DFT results

r2SCAN+rVV10 run on vanadium trichloride (space group R-3, no. 148) (remark: not the ground state) finished: net magnetization = 0.00 μB/atom
r2SCAN+rVV10 run on V2MnSi (space group Fm-3m) (remark: doubtful) finished: net magnetization = 0.43 μB/atom
rSCAN run on BrFeMnP, nanosheet finished: net magnetization = 1.08 μB/atom
r2SCAN meta-GGA run on silver chromium disulfide (space group R3m, no. 160), -2% uniaxial strain along [0001] finished: net magnetization = 0.75 μB/atom
r2SCAN meta-GGA run on Hf2ZrCrC4 (space group C2/m) finished: net magnetization = 0.24 μB/atom
DFT (PBE) run on InFeO3 (space group Pm-3m) finished: net magnetization = 0.59 μB/atom
PBE+U run on double perovskite FeIrLa2O6 finished: net magnetization = 0.50 μB/atom
r2SCAN meta-GGA run on BaCaV2O6 (space group P-6m2) finished: net magnetization = 0.01 μB/atom
DFT (PBE) run on Fe4MgNiO8 (space group R3m, no. 160), at 3 GPa finished: net magnetization = 0.83 μB/atom; vs experimental value: Fe4MgNiO8 (alloy, Fd-3m): saturation moment per atom = 0.2132 μB (nanostructure, 5 K, SQUID saturation magnetization)
DFT (PBEsol) run on NbO8V2W (space group Imm2, no. 44) finished: net magnetization = 0.35 μB/atom
AM05 run on CdMnSSe (space group R3m, no. 160) (remark: not the ground state) finished: net magnetization = 1.25 μB/atom
PBE+D2 run on MnCo7 (space group Cmm2), +3% uniaxial strain along [100] finished: net magnetization = 1.75 μB/atom
PBE+U run on Na3O8V4 (space group Pmmn, no. 59) finished: net magnetization = 0.47 μB/atom
DFT (PBEsol) run on EuTl2 (space group P63/mmc, no. 194) finished: net magnetization = 2.34 μB/atom
DFT (PBEsol) run on CoFe2Ni (space group Fm-3m, no. 225), at 12 GPa finished: net magnetization = 1.92 μB/atom
r2SCAN meta-GGA run on Co2F3O9V4 (space group C2, no. 5) finished: net magnetization = 0.50 μB/atom